Calculated properties

In the lab, unstrained SrTe (Fm-3m) shows a smallest direct gap of 3.6 eV (optical spectroscopy). According to GW (G0W0 from PBE), rock-salt SrTe in Fm-3m (-0.8% biaxial strain in the (001) plane) has a theoretical smallest direct gap of 3.436 eV.
In the lab, Al0.75Ga0.25N (alloy, wurtzite, P63mc) shows a band gap of 5.25 eV (film, 300 K, deep-UV photoluminescence). According to PBEsol0, GaAl3N4 in P-43m has a theoretical smallest direct gap of 5.303 eV.
According to PBEsol, ordered Hf0.25Zr0.75O2 in Pmm2, no. 25 (+1.2% [001] uniaxial strain) has a theoretical smallest direct gap of 4.218 eV.
At the PBEsol0 level, LaBiIn2O6 in P-3m1, no. 164 shows a theoretical smallest direct gap of 4.339 eV.